When unstrained SnO2 (P42/mnm) is measured, the band gap is 3.3 eV (powder, diffuse-reflectance absorption edge).
Task: estimate the HLE17 result for cassiterite (stannic oxide) (shear strain of +1.5% between the [110] and [001] directions).
Answer: calculated bandgap energy 1.48 eV

Q: What does hybrid DFT (HSE06) give for In5Ga2AlN8 (P3m1) (+1.12% shear strain between [1-100] and [11-20])?
A: The calculated bandgap energy is 1.25 eV.

Q: What does HSE06+D3 give for C3H5NTe2 (P-1)?
A: The calculated bandgap energy is 2.80 eV.

Q: What does evGW@r²SCAN give for NiAg2Mn2O6 (R3) (P = 4 GPa)?
A: The calculated bandgap energy is 3.51 eV.

Task: estimate the DFT (r2SCAN) result for Ta2Zn (Fmmm) (+2% [010] uniaxial strain).
Answer: calculated bandgap energy 0.00 eV

Q: What does hybrid DFT (HSE06) give for HgGeBi2 (I-42d)?
A: The calculated bandgap energy is 0.00 eV.

Q: What does TM give for CrPd3 (I4/mmm) (P = 10 GPa)?
A: The calculated bandgap energy is 0.00 eV.

Task: estimate the hybrid DFT (HSE06) result for AuVF6 (R-3) (+1% [0001] uniaxial strain).
Answer: calculated bandgap energy 1.93 eV

Task: estimate the hybrid DFT (HSE06) result for V3Si4Ge2 (C2).
Answer: calculated bandgap energy 0.00 eV

Q: What does vdW-DF2 give for Sn4Ge5Si5 (R3m) (-2% (0001) biaxial strain)?
A: The calculated bandgap energy is 0.00 eV.

In the lab, unstrained GeTe (R3m) shows an optical gap of 0.5 eV.
Q: What does hybrid DFT (HSE06) give for alpha-germanium monotelluride (shear strain of +1.5% between the [1-100] and [11-20] directions)?
A: The calculated bandgap energy is 0.61 eV.

Task: estimate the DFT (PBEsol) result for Mg3Ga2O6 (R3m).
Answer: calculated bandgap energy 2.52 eV